Compound; Space group; Case; Theory; Atomic volume [Å³ per atom]; observed
MnCo₇; Fm-3m; -; SevenNet-l3i5 (machine-learned potential); 10.4; -
ZrHfNbN₃; P3m1; -; HSE06; 11.3; -
BeZn₃Hg₂S₅Se; Cm; -; HSE06; 21.3; -
MgNbVO₂F₈; Cm; -; vdW-DF; 15.2; -
Mo (molybdenum); Fddd; -; PBEsol; 15.6; Mo (Im-3m): volume 15.58 Å³/atom (diffraction)
Nb3Sb; Pm-3n; at 8 GPa; PBEsol; 17.2; Nb3Sb (Pm-3n) at ambient pressure: volume 18.24 Å³/atom (diffraction)
Ag₂CaSnSe₄; I-42m; -; r2SCAN; 29.3; -
SrMg₇O₈; P3m1; -; rigid-ion Morse (force field); 13.2; -
HfW2TiO8; Cmmm; -; LDA; 11.0; -
TiMoCN; P31m; -; PBEsol; 10.6; -
rock-salt TaC; Fm-3m; +4.5% uniaxial strain along [110]; LDA; 11.1; unstrained TaC (Fm-3m): volume 11.04 Å³/atom (diffraction)
Mo₂Cr₃Fe; R-3m; at 12 GPa; PET-OMat-S (machine-learned potential); 12.2; -
L12 FePd₃; Pm-3m; -; PBEsol; 14.0; -
VIr; Cmcm; -; PET-OMat-S (machine-learned potential); 13.9; VIr (P4/mmm): volume 13.79 Å³/atom (diffraction)
ZrV₂C₂; R-3m; -; optB88-vdW; 11.9; -
V₄AgCuC₂; P-6m2; -; PET-MAD-S 1.6 (machine-learned potential); 11.8; -